Computed values

B1 BaS | DFT-PBE (remark: without LO-TO splitting) | ω_max(Γ) 135 cm⁻¹ [experimental value: highest zone-centre phonon = 150 cm⁻¹ (infrared reflection TO mode)]
rhombohedral Al4C3 | PBEsol on HSE06 bands+SOC | μh in the basal plane at room temperature 28.39 cm² V⁻¹ s⁻¹ | hole mobility μh along [001] at room temperature 10.96 cm² V⁻¹ s⁻¹ | average μh in the strain plane at room temperature 28.39 cm² V⁻¹ s⁻¹ | hole mobility μh normal to the plane of strain at room temperature 10.96 cm² V⁻¹ s⁻¹
AuGa2 (Fm-3m), on the lattice of AuAl2 | DFT-r2SCAN | theoretical bandgap energy 0.00 eV [experimental value: unstrained AuGa2 (CaF2 type, Fm-3m): band gap = 0 eV (a metal, no gap)]
AlBAs2 (R3m) | PBE+D3 | CBM effective mass 0.13 mₑ